compound; space group; system; expt.; method; remark; result
hexagonal GaInCu2Co2; P-6m2, hexagonal; -; -; MACE-MPA-0 (machine-learned potential); -; incompressibility 133 GPa
tetragonal PtCs3O2; P4_2/mnm, tetragonal; -; -; PBEsol; doubtful; D(E) averaged from about 0.4 eV below to about 0.4 eV above EF 0.739 states/eV per atom
MgHgSe2; P3m1; -2.25% uniaxial strain along [1-100], other dimensions held; -; vdW-DF-cx; -; min. optical phonon freq. at Γ (imag. as negative) 22.96 cm-1
monoclinic Ti3SiO8; C2/m, monoclinic; (001) plane strained biaxially by -1%; -; PBEsol; -; "cell parameter a 8.847 Å; unit cell dimension b 5.724 Å; c 4.559 Å; ρ_calc 4.311 g/cc; mean nearest-neighbour (NN) spacing 1.845 Å; shortest bond length from O to its first coordination sphere 1.780 Å"
tetragonal TiSnSr2O6; I4/m, tetragonal; -; -; revPBE; doubtful: it includes the strain energy of another functional's geometry; heat of formation -2.46 eV/atom
ordered HfS0.5Se1.5; -; 2D form; -; PBE; -; electron affinity χ 5.04 eV
monoclinic AgH4YO4; P2/m, monoclinic; in the AgH4BiO4 lattice; -; PBE0@PBE; -; theoretical band gap 4.02 eV
PbGe3Se3Te; P4/mmm; -; -; MACE-MPA-0 (machine-learned potential); -; "Hill-averaged shear modulus GH 27.16 GPa; Young's modulus (Voigt–Reuss–Hill average) 69.15 GPa; elastic tensor component C11 132.8 GPa; elastic tensor component C12 9.96 GPa; elastic tensor component C13 11.22 GPa; elastic tensor component C33 126.4 GPa"
rhombohedral Zr3CrN4; R-3m, rhombohedral; -; -; PBE; doubtful; D(E) averaged from about 0.2 eV below to about 0.2 eV above EF 0.295 states/eV per atom
orthorhombic In4PAsSb2; Ama2, orthorhombic; -; -; LDA; -; heat of formation -0.12 eV/atom
rhombohedral sodium bismuth sulfide; R-3m, rhombohedral; (0001) plane strained biaxially by -1%; -; PBE; -; min. optical phonon freq. at Γ (imag. as negative) 86.06 cm-1
monoclinic Ni2AuCoGe4; Pm, monoclinic; -; -; PBEsol; -; mean distance d_avg of the 10 nearest atoms from the Au site 2.696 Å
trigonal ZnCdSSe; P3m1, trigonal; -; Cd0.5Zn0.5S0.5Se0.5 (wurtzite, P63mc): band gap 2.45 eV (film, 300 K, optical transmission); LDA; -; theoretical band gap 0.59 eV
monoclinic ordered GeS0.25Se0.75; Pm, monoclinic; uniaxial strain ∥ [001]: -1%; -; rev-vdW-DF2; -; "cell parameter a 4.390 Å; unit cell dimension b 3.836 Å; c 10.77 Å; ρ_calc 5.122 g/cc; mean nearest-neighbour (NN) spacing 2.541 Å; shortest bond length from Se to its first coordination sphere 2.584 Å"
trigonal selenium; P3_121, trigonal; +3% biaxial strain parallel to (0001), zero out-of-plane strain; unstrained Se (trigonal, P3121): hole mass 1.4 m_e (density-of-states); LDA; doubtful: it relaxed to a cell whose proportions differ from the given one's by over 8%; "orientationally averaged effective hole mass (harmonic average) 0.222 m0; strain energy 7.278 meV atom⁻¹; average of the two in-plane principal stresses (tension taken as positive) 1.551 GPa"
trigonal AlBN2; P3m1, trigonal; -; -; rev-vdW-DF2; -; "cell parameter a 2.795 Å; c 14.52 Å; ρ_calc 3.337 g/cc; mean nearest-neighbour (NN) spacing 1.703 Å"
Fe2Co2PtNi3; P4mm; -3% uniaxial strain along [001]; -; PBE; -; volume per atom 11.7 A^3/atom
monoclinic antimony sulfoiodide; P2_1/m, monoclinic; uniaxial strain ∥ [100]: -1.5%; unstrained SbSI (phase not stated): density 5.2 g/cm³ (X-ray); PBE+D3(BJ); -; "cell parameter a 9.159 Å; unit cell dimension b 4.051 Å; c 10.16 Å; ρ_calc 4.947 g/cc; mean nearest-neighbour (NN) spacing 2.726 Å; mean strain normal to the load axis 0.379 %"
trigonal Bi2Mg2Sr; P-3m1, trigonal; in the CaMg2Bi2 lattice; -; PBE; -; theoretical minimum direct band gap 0.677 eV
alpha-magnesium sulfate; -; uniaxial strain ∥ [010]: -1.5%; -; r2SCAN; -; theoretical minimum direct band gap 6.775 eV
trigonal ordered WSe1.5Te0.5; P3m1, trigonal; -; -; optB88-vdW; doubtful: it includes the strain energy of another functional's geometry; heat of formation -0.36 eV/atom
tetragonal strontium lanthanum gallate; I4mm, tetragonal; (110) plane strained biaxially by -0.75%; -; PBE+D3; doubtful; orientationally averaged effective hole mass (harmonic average) 2.316 m0
trigonal MoTaSe4; P-3m1, trigonal; -; -; LDA; doubtful: it includes the strain energy of another functional's geometry; heat of formation -0.76 eV/atom
trigonal Mg2K2PSb; P3m1, trigonal; -; -; PET-MAD-S 1.6 (machine-learned potential); without LO-TO splitting; highest-frequency Γ mode without LO–TO splitting 315 cm-1
trigonal Mg2AsI; P3m1, trigonal; (10-10) plane strained biaxially by -0.75%; -; LDA; -; theoretical band gap 1.48 eV
orthorhombic ordered Si0.5Ge0.5; Pmm2, orthorhombic; (001) plane strained biaxially by +1.5%; -; r2SCAN; -; "strain energy 4.882 meV atom⁻¹; average of the two in-plane principal stresses (tension taken as positive) 2.318 GPa"
hexagonal AlNiY3S7; P6_3, hexagonal; FM; -; HSE06; -; total magnetic moment per atom 0.17 μ_B/atom
tetragonal Co4Li3O4F3; I4/mmm, tetragonal; -; -; PET-OMat-S (machine-learned potential); -; volume per atom 9.4 A^3/atom
Ga2PI; P3m1; -; -; rVV10; -; heat of formation -0.27 eV/atom
rhombohedral Ru6GeAs; R-3m, rhombohedral; -; -; PBEsol; -; D(E) averaged from about 0.2 eV below to about 0.2 eV above EF 1.155 states/eV per atom
Cd2SSe; Cm; Cm order with 56% unlike pairs; -; Stillinger-Weber (force field); -; volume per atom 26.2 A^3/atom
rhombohedral TaCuO3; R-3c, rhombohedral; -; -; PBEsol; -; heat of formation -2.09 eV/atom